Computed values

| crystal | space group | theory | V/N [Å^3/atom] | measured |
|---|---|---|---|---|
| rhombohedral RbK3Nb3SbO12 | R3m, No. 160 | r2SCAN | 12.9 | - |
| orthorhombic PbHfO3 | Pbam, No. 55 | r2SCAN | 14.1 | volume = 13.97 Å³/atom (diffraction) |
| NaCaAl4 | F-43m | PBEsol | 20.6 | - |
| cubic PdAs | Fm-3m, No. 225 | PBEsol | 17.1 | - |
| LiNi2P2 | I4/mmm | r2SCAN | 12.7 | volume = 13.04 Å³/atom (diffraction) |
| orthorhombic RbTaO2(OH)2 | Pmn21, No. 31 | r2SCAN | 12.2 | - |
| monoclinic CsTe2 | C2, No. 5 | r2SCAN+rVV10 | 47.4 | - |
| cubic SiP3 | Im-3m, No. 229 | PBEsol | 14.6 | - |